Simulation summary

LDA run on TaNb3CrN5 in R3m, at 4 GPa finished: DOS within ~0.2 eV of EF = 0.468 states/eV per atom, spin polarization near EF = 1.00 %, largest local magnetic moment (spin contribution) = 1.792 μ_B
PBEsol run on FeCo2 in C2/m, no. 12 finished: DOS within ~0.2 eV of EF = 0.930 states/eV per atom, spin polarization near EF = -50.02 %, largest local magnetic moment (spin contribution) = 2.454 μ_B
r²SCAN run on SnZnSe2 in R-3m, no. 166 finished: DOS within ~0.2 eV of EF = 0.098 states/eV per atom
PBEsol run on HfFeH2 in Cmmm, no. 65 (remark: doubtful) finished: DOS within ~0.2 eV of EF = 0.554 states/eV per atom
rev-vdW-DF2 run on HfMoTe4 in P-6m2, no. 187, on the lattice of TiMoTe4 finished: DOS within ~0.2 eV of EF = 0.331 states/eV per atom
r²SCAN run on HfWCSi in R3m finished: DOS within ~0.2 eV of EF = 0.346 states/eV per atom, mean Fermi speed = 4.053 10⁵ m/s
PBEsol run on W in Im-3m, no. 229 finished: DOS within ~0.2 eV of EF = 0.450 states/eV per atom, mean Fermi speed = 8.220 10⁵ m/s, polycrystalline shear modulus in the Voigt-Reuss-Hill approximation = 157.2 GPa, VRH Young's modulus = 406.5 GPa, second-order elastic constant C11 = 547.4 GPa, second-order elastic constant C12 = 216.8 GPa [experimental value: shear modulus = 160.2 GPa (295 K, Voigt-Reuss-Hill average of ultrasonic elastic constants), Young's modulus = 411 GPa (fiber), C11 = 501 GPa (bcc, single crystal, 298 K), C12 = 204.53 GPa (bcc, single crystal, 300 K)]
LAK run on Fe4ZnB4Si in Cmmm, no. 65, spins ferromagnetic finished: DOS within ~0.2 eV of EF = 0.259 states/eV per atom, spin polarization near EF = -17.04 %, largest local magnetic moment (spin contribution) = 1.662 μ_B
r²SCAN run on Li2Cl3 in R-3c, no. 167 finished: DOS within ~0.2 eV of EF = 1.079 states/eV per atom
MS2 run on SbNbBi2Br2 in P-6m2, no. 187 finished: DOS within ~0.2 eV of EF = 0.479 states/eV per atom
PBE run on ThCr2Si2-type ScCo2Si2 finished: DOS within ~0.2 eV of EF = 0.493 states/eV per atom
revTPSS run on AuPd3Sn4 in C2/m finished: DOS within ~0.2 eV of EF = 0.443 states/eV per atom